We ran DFT (r2SCAN) on the (11-20) surface of Ge7C (P3m1) (9.5 Å thin film) and found that its electron affinity is 4.45 eV.
We ran DFT (PBEsol) on a sheet of WMoS3Se (Cm) (2 layers) (remark: doubtful) and found that its electron affinity is 4.60 eV.
We ran rVV10 on a nanosheet of AgBP2S6 (C2) (3-layer-thick film) and found that its electron affinity is 4.69 eV.
When a sheet of As3Sb3Se4Te5 is calculated with DFT (LDA) (remark: doubtful), the electron affinity is 4.45 eV.
We ran DFT (LDA) on the (010) surface of Al3AsSb2 (Imm2) (19.0 Å thin film) and found that its electron affinity is 4.56 eV.
When the (11-20) surface of NaSnP (P63mc) (3.8 Å thin film) is calculated with HSE06@PBE, the electron affinity is 2.90 eV.
We ran HSE06@PBE on the (100) surface of rutile tin dioxide (P42/mnm) (4.8 Å thin film) and found that its electron affinity is 6.08 eV. Experimentally, SnO2 (rutile, P42/mnm) has an electron affinity of 4.5 eV (approximate, from conduction band minimum versus vacuum).
We ran PBEsol+D3(BJ) on a nanosheet of In2Ga2Se3Te (Pm) (1L nanosheet) (remark: doubtful) and found that its electron affinity is 3.98 eV.
When the (100) surface of Pb6S5Se (C2/m) (19.2 Å thin film) is calculated with hybrid DFT (HSE06), the electron affinity is 3.88 eV.
We ran HSE06@PBE on the (001) surface of GeSiO4 (P21) (14.3 Å thin film) and found that its electron affinity is 5.02 eV.
When the (001) surface of α-cristobalite silica (P41212) (5.2 Å thin film) is calculated with DFT (PBEsol), the electron affinity is 4.63 eV. In experiments on SiO2 (amorphous), the electron affinity is 0.9 eV (298 K).
We ran LAK on a neutral tellurium-site vacancy (V_Te) (site 5 of 6) in a sheet of Bi2InSbTe6 (20 atoms/cell) (remark: doubtful) and found that its electron affinity is 4.40 eV.
When the (110) surface of rutile TiO2 (P42/mnm) (6.4 Å film) is calculated with DFT (LDA), the electron affinity is 5.47 eV. When TiO2 (rutile, P42/mnm) is measured, the electron affinity is 4 eV.
When a sheet of In2SeS (P-3m1) (2 layers) is calculated with HSE06@PBE, the electron affinity is 4.59 eV.
We ran DFT (PBE) on the (11-20) surface of K2ClBr (R-3m) (9.2 Å film) and found that its electron affinity is 1.67 eV.
We ran DFT (PBE) on the (100) surface of SiWO4 (Cmmm) (6.4 Å thin film) and found that its electron affinity is 4.84 eV.
When the (001) surface of InCl (Cmcm) (11.3 Å film) is calculated with DFT (PBE), the electron affinity is 3.22 eV.
When the (001) surface of B1 rubidium chloride (13.4 Å thin film) is calculated with MS2, the electron affinity is 0.85 eV. Experiment gives RbCl (Fm-3m) an electron affinity of 0.5 eV (film, photoelectric yield with synchrotron radiation).
We ran hybrid DFT (HSE06) on a nanosheet of antimony telluride (R-3m) (2-layer-thick film) and found that its electron affinity is 4.23 eV.
We ran hybrid DFT (HSE06) on the (110) surface of rocksalt strontium oxide (Fm-3m) (5.4 Å thin film) and found that its electron affinity is 1.57 eV. As measured, SrO (Fm-3m) has an electron affinity of 1 eV.
When the (010) surface of lithium hafnate (C2/c) (8.9 Å thin film) is calculated with DFT (PBE), the electron affinity is 2.30 eV.
When a nanosheet of boron nitride is calculated with MS2, the electron affinity is 0.98 eV.
We ran PBE0@PBE on the (11-20) surface of Al2PSb (R3m) (4.1 Å thin film) and found that its electron affinity is 3.06 eV.
When the (101) surface of tetragonal platinum(II) sulfide (12.1 Å thin film) is calculated with DFT (r2SCAN), the electron affinity is 4.91 eV.